First-principles data

According to GGA-PBE, CoPt3Si8 (Cmmm) (-1.5% [001] uniaxial strain) has a calculated band gap of 0.00 eV.
According to r²SCAN, GeBi2S2Te2 (I-4m2) (pressurized to 6 GPa) has an average volume per atom of 27.1 Å³ per atom.
According to GGA-PBEsol, LaInNi2O6 (R3) has a calculated band gap of 0.00 eV.
At the LDA level, rock-salt rubidium chloride (Fm-3m) shows an average volume per atom of 32.5 Å³ per atom. Experimentally, it has a volume of 35.60 Å³/atom (diffraction).
At the MACE-MPA-0 (machine-learned potential) level, vacancy-ordered double perovskite cesium hexachloroplumbate(IV) shows a VRH shear modulus G of 5.13 GPa, a VRH-averaged elastic modulus E of 12.87 GPa, an elastic stiffness c11 of 16.80 GPa, an elastic stiffness c12 of 4.65 GPa, an elastic stiffness c44 of 4.59 GPa and a Poisson's ratio (Voigt–Reuss–Hill average) of 0.254.
According to PET-OMAD-S (machine-learned potential), TaAl (P-6m2) has an average volume per atom of 16.7 Å³ per atom.
According to GGA-PBEsol, β-magnesium arsenide (P-3m1) has an E_f of -0.61 eV per atom. When Mg3As2 (phase not stated) is measured, the formation enthalpy is -88.8 kcal/mol (298 K).
At the r2SCAN+rVV10 level, WSe3 (tungsten triselenide) (P4/ncc) shows a calculated band gap of 0.58 eV.